La$_2$MgScNi$_4$Ga$_4$ [No. 12] / DFT-HSE06 / computed energy band gap 0.00 eV
ZnAl$_2$SnP$_4$ [No. 121] / DFT-r2SCAN / computed energy band gap 1.54 eV
TiInSeS [R3m], on the lattice of ZrInSeS / r²SCAN+SOC / computed energy band gap 0.00 eV
Nb$_4$GeSiN$_2$ [No. 187] / DFT-HSE06 / computed energy band gap 0.00 eV
TiCoCuAl [No. 47] / OFR2 / computed energy band gap 0.00 eV
PbCd$_3$S$_2$Te$_2$ [No. 156], in the unit cell of HgCd$_3$S$_2$Te$_2$ / DFT-PBEsol / computed energy band gap 0.60 eV
SnGe$_4$Si [No. 44], under 3 GPa pressure / QSGW / computed energy band gap 0.87 eV
Zr$_3$NbAl$_2$C$_2$ [No. 156] / HSEsol / computed energy band gap 0.00 eV
Rb$_2$Li$_2$TeSe [No. 74] / DD-r²SCANH+SOC / computed energy band gap 3.88 eV
Al$_7$AsSb$_6$ [No. 160] / DFT-HSE06 / computed energy band gap 1.07 eV
Hf$_8$CN [No. 225] / DFT-HSE06 / computed energy band gap 0.00 eV
PbSiO$_4$ [No. 13] / DFT-PBEsol / computed energy band gap 0.69 eV
Cr$_4$Ga [No. 87] / DFT-HSE06 / computed energy band gap 0.00 eV
Cu$_3$VSe$_3$Te [No. 160], in the unit cell of Cu$_3$VS$_3$Te / TPSSh / computed energy band gap 1.29 eV
stannite Cu2ZnGeS4 / r²SCAN+SOC / computed energy band gap 0.75 eV [experiment: band gap = 2.25 eV (stannite, 300 K, direct)]
BaZrP$_2$O$_8$ [No. 12], in the unit cell of BaGeP$_2$O$_8$ / DFT-HSE06 / computed energy band gap 6.27 eV
CsCuF5 [Immm] / PBEsol+DMFT / computed energy band gap 0.00 eV
Si$_7$C [No. 121] / r²SCAN0 / computed energy band gap 1.72 eV
Sn$_4$S$_2$Se$_5$Te [No. 156] / HISS+SOC / computed energy band gap 0.00 eV
Ga$_3$PAs$_2$ [No. 156], uniaxial strain ∥ [0001]: +1.5% / RS-DDH / computed energy band gap 1.23 eV
Mg$_5$HgO$_6$ [No. 38] / r²SCAN50 / computed energy band gap 4.37 eV
Pt$_4$NbV$_3$ [No. 139] / DFT-HSE06 / computed energy band gap 0.00 eV
wurtzite ZnTe, +3% (11-20) biaxial strain, out-of-plane dimension fixed / DFT-r2SCAN / computed energy band gap 1.41 eV [experiment: ZnTe (P63mc): band gap = 2.3 eV (nanostructure, micro-photoluminescence of single nanowires at room temperature)]
KRhSe$_2$ [No. 166] / MN15 / computed energy band gap 3.14 eV
Au$_2$AgNiIn$_2$ [No. 5] / DFT (LDA) / computed energy band gap 0.00 eV
Ca2ZnNi2 [Immm], -0.8% biaxial strain in the (100) plane / OFR2 / computed energy band gap 0.00 eV
MgPd$_2$In [No. 225] / r²SCAN+SOC / computed energy band gap 0.00 eV
Ta$_2$TiNi [No. 99], in the unit cell of Zr$_2$TiNi / DFT-PBEsol / computed energy band gap 0.00 eV
CsRbCaH$_4$ [No. 107] / DFT-HSE06 / computed energy band gap 4.19 eV
TiO$_2$ [No. 12] / DFT-HSE06 / computed energy band gap 3.93 eV [experiment: TiO2 (anatase, I41/amd): band gap = 3.2 eV]
CoRh$_2$Ir [No. 119] / DFT-PBEsol / computed energy band gap 0.00 eV
MgTiRhGa [No. 216] / DFT-HSE06 / computed energy band gap 1.14 eV